Calculated properties

IrCsO₂ [P3̄m1, trigonal] by DFT-HSE06 → min. optical phonon freq. at Γ (imag. as negative) 36.89 cm^-1
ScRuCo2C [P4/mmm] by PET-OMat-S (machine-learned potential) → elastic modulus C44 103.1 GPa, VRH Poisson's ratio 0.274, aggregate compressional wave velocity V_P 6.765 km s⁻¹, speed of sound (shear waves, polycrystal) 3.776 km s⁻¹, Debye temperature from elastic constants 547.5 K
ZrCu₂Na₂S₄ [C2/m, monoclinic] by DFT-r2SCAN → lattice parameter a 13.68 Å, b 3.727 Å, c-axis lattice parameter 7.068 Å, calculated density 3.915 g/cm3, mean nearest-neighbor separation 2.455 Å, conventional unit cell angle β 112.4 °; vs lab value: a = 13.657, b = 3.72, c = 7.025 Å (single crystal, 113 K, single-crystal X-ray diffraction, on the paper's own axes)
Ca₂Sr₂Rb₃CsAs₄ [Fmm2, orthorhombic], at p = 1 GPa by r2SCAN0 → theoretical E_gap 2.75 eV
B1 VC, [110]–[001] shear strain: +2.25% by DFT-PBEsol → D(E) averaged from about 0.2 eV below to about 0.2 eV above E_F 0.543 states/eV per atom, average v_F 4.802 10⁵ m/s, energy relative to the unstrained structure 2.653 meV per atom, shearing stress 4.407 GPa
ZrHgCu₂Se₂Te₂ [Fmm2, orthorhombic], (100) biaxial strain, ε_∥ = +2%, ε_⊥ = 0 by DFT-PBEsol → theoretical smallest valence-to-conduction band gap at the same k-point 0.363 eV
MgZr2Al [I4/mmm] by optB88-vdW → D(E) averaged from about 0.2 eV below to about 0.2 eV above E_F 0.904 states/eV per atom, average v_F 3.849 10⁵ m/s
Zn₂Au₂Pd [R3̄m, rhombohedral], (0001) biaxial strain, ε_∥ = -1.5%, ε_⊥ = 0 by DFT-r2SCAN → min. optical phonon freq. at Γ (imag. as negative) 100.8 cm^-1
Ni₃Pt₆CoFe₂ [C2/m, monoclinic] by rev-vdW-DF2 → net spin moment 1.05 μB/atom
MgMn2Zn4O7 [R3m] by SOGGA (remark: not the ground state) → D(E) averaged from about 0.4 eV below to about 0.4 eV above E_F 0.095 states/eV per atom, spin polarisation of the electronic states near the Fermi level 79.20 %, maximum site-projected spin moment 4.309 μ_B
BeTe [F4̄3m, cubic], [110]–[001] shear strain: +1.5% by PBEsol on HSE06 bands + spin-orbit coupling → orientation-averaged electron mobility at 300 K 379.9 cm2/V·s, μ_p at 300 K (isotropic average) 646.2 cm2/V·s; vs lab value: unstrained BeTe (zincblende, F-43m): hole mobility = 20 cm²/(V s) (298 K)
BiZr₂Ti₂Sb [Cmcm, orthorhombic] by DFT-r2SCAN → Sb–neighbour distance averaged over the 9 closest atoms 2.969 Å